CaCdI4 in No. 12, neutral O interstitial defect (O(i)), 36 atoms per supercell / HSE06+SOC / calculated widest band gap in the vicinity of the Fermi level: 2.806 eV / calculated gap between the highest occupied and lowest unoccupied levels: 2.806 eV
LiPbBr3 in P21/m / MS1 / calculated widest band gap in the vicinity of the Fermi level: 3.405 eV / calculated gap between the highest occupied and lowest unoccupied levels: 3.405 eV
AgZnInSe3 in No. 8, Hg-for-In substitution (HgIn), 1 out of 6 / hybrid DFT (HSE06) / calculated widest band gap in the vicinity of the Fermi level: 0.854 eV / calculated gap between the highest occupied and lowest unoccupied levels: 0.000 eV
MgCdZn2O4 in No. 65, Cl-for-O substitution (ClO) (next to 2 Cd, 2 Mg and 2 Zn), 1 out of 16 / AM05 / calculated widest band gap in the vicinity of the Fermi level: 0.725 eV / calculated gap between the highest occupied and lowest unoccupied levels: 0.000 eV
In7AlSb8 in No. 38, neutral In monovacancy (VIn) (site 2 of 4), 32 atoms per supercell / DFT (r2SCAN) / calculated widest band gap in the vicinity of the Fermi level: 0.261 eV / calculated gap between the highest occupied and lowest unoccupied levels: 0.000 eV
SnGeS3 in No. 14, Se-for-S substitution (SeS) (site 2 of 3), 1 out of 24 / HISS / calculated widest band gap in the vicinity of the Fermi level: 2.457 eV / calculated gap between the highest occupied and lowest unoccupied levels: 2.457 eV; vs experiment: undoped SnGeS3 (P21/c): band gap 2.23 eV
Mn2Ga2S5 in No. 164, neutral S monovacancy (VS) (6-fold site), 36 atoms per supercell / hybrid DFT (HSE06) (remark: not the ground state; doubtful: the moment doesn't fit the electron count, so bands are partly filled on this k-mesh) / calculated widest band gap in the vicinity of the Fermi level: 0.433 eV / calculated gap between the highest occupied and lowest unoccupied levels: 0.000 eV / total spin magnetic moment of the cell: 38.52 μ_B / largest on-site spin moment: 4.490 μ_B; vs experiment: undoped Mn2Ga2S5 (P-3m1): band gap 1.58 eV (powder, diffuse reflectance)
O1-NiO2 in No. 164 / r2SCAN+rVV10 / calculated widest band gap in the vicinity of the Fermi level: 1.268 eV / calculated gap between the highest occupied and lowest unoccupied levels: 1.268 eV
AgAlO2 in Pna21, Pb substituting for Ag, 1 in 8 / revTPSS / calculated widest band gap in the vicinity of the Fermi level: 1.375 eV / calculated gap between the highest occupied and lowest unoccupied levels: 0.000 eV; vs experiment: AgAlO2 (Pna21): optical gap 2.95 eV (at an unstated temperature, on a powder)
LaCoPoO6 in No. 149, neutral He interstitial defect (He(i)), 27 atoms per supercell / HSE12 / calculated widest band gap in the vicinity of the Fermi level: 3.420 eV / calculated gap between the highest occupied and lowest unoccupied levels: 3.420 eV
Rb2HgC4N4 in Fd-3m, B substituting for C, 1 in 16 / DFT (LDA) / calculated widest band gap in the vicinity of the Fermi level: 4.163 eV / calculated gap between the highest occupied and lowest unoccupied levels: 0.580 eV
MgMoN2 in P63/mmc, Ge substituting for Mo, 12.5% Ge / vdW-DF3-opt1 / calculated widest band gap in the vicinity of the Fermi level: 0.723 eV / calculated gap between the highest occupied and lowest unoccupied levels: 0.076 eV
Cd2InSbO6 in R3, Zn substituting for Cd (3-fold site), 1 in 6 / DFT (PBEsol) / calculated widest band gap in the vicinity of the Fermi level: 0.698 eV / calculated gap between the highest occupied and lowest unoccupied levels: 0.698 eV
Cd4Hg2SSe5 in R3, Al substituting for Hg (site 1 of 2), 1 in 4 / TASK / calculated widest band gap in the vicinity of the Fermi level: 1.201 eV / calculated gap between the highest occupied and lowest unoccupied levels: 0.000 eV
BaH2Cu3V2O10 in No. 12 / r2SCAN0 (remark: not the ground state; doubtful) / calculated widest band gap in the vicinity of the Fermi level: 4.478 eV
HfTiN2O in No. 107, Zr-for-Ti substitution (ZrTi), 1 out of 5 / GLLB-SC / calculated widest band gap in the vicinity of the Fermi level: 2.583 eV / calculated gap between the highest occupied and lowest unoccupied levels: 2.583 eV